Within LAK, CsI (space group Pm3̄m, no. 221) (at the lattice parameters of CsBr) (remark: without LO-TO splitting) is found to have a highest zone-center phonon of 97 cm⁻¹. Measurements on unstrained CsI (Pm-3m) find a highest zone-centre phonon of 63.71 cm⁻¹ (measured phonon dispersion). VH2 (space group Fm-3m) (on the lattice of TiH2) was studied in PBE (remark: without LO-TO splitting), where its highest zone-center phonon equals 1147 cm⁻¹. Mn₂TiSnO₆ (space group R3, no. 146) was studied in rigid-ion Morse (force field) (remark: without LO-TO splitting), where its highest zone-center phonon equals 817 cm⁻¹. Within PBEsol, Mg₂OsH₆ (space group Fm3̄m, no. 225) (remark: without LO-TO splitting) is found to have a highest zone-center phonon of 2097 cm⁻¹. Ga₃AsSb₂ (space group Imm2, no. 44) (at the lattice parameters of In₃AsSb₂) was studied in PET-MAD-S 1.6 (machine-learned potential) (remark: without LO-TO splitting), where its highest zone-center phonon equals 191 cm⁻¹. Within PET-OMAD-S (machine-learned potential), TiMoN₂ (space group P3̄m1, no. 164) (remark: without LO-TO splitting) is found to have a highest zone-center phonon of 587 cm⁻¹. C (space group Fmmm, no. 69) (uniaxial strain ∥ [100]: +2%, transverse dimensions constant) was studied in optB88-vdW (remark: without LO-TO splitting), where its highest zone-center phonon equals 1520 cm⁻¹. When C (Fmmm) is measured, the highest zone-centre phonon is 1584 cm⁻¹ (nanostructure, Raman). Within GFN1-xTB (tight binding), In₄P₂AsSb (space group P4̄m2, no. 115) (under 2 GPa pressure) (remark: without LO-TO splitting) is found to have a highest zone-center phonon of 349 cm⁻¹. Within PET-MAD-S 1.6+D3(BJ) (machine-learned potential), HfSeS (space group P-3m1) (+3% biaxial strain in the (0001) plane) (remark: without LO-TO splitting) is found to have a highest zone-center phonon of 304 cm⁻¹. Within bond-order (force field), Cd₃Se₂Te (space group Cmc2₁, no. 36) (remark: without LO-TO splitting) is found to have a highest zone-center phonon of 223 cm⁻¹. B2 NiAl (space group Pm-3m) (-0.5% biaxial strain in the (001) plane) was studied in PBE (remark: without LO-TO splitting), where its highest zone-center phonon equals 292 cm⁻¹. WMoS3Se (space group P3m1) (+2% biaxial strain in the (0001) plane) was studied in PBE+D3(BJ) (remark: without LO-TO splitting), where its highest zone-center phonon equals 435 cm⁻¹.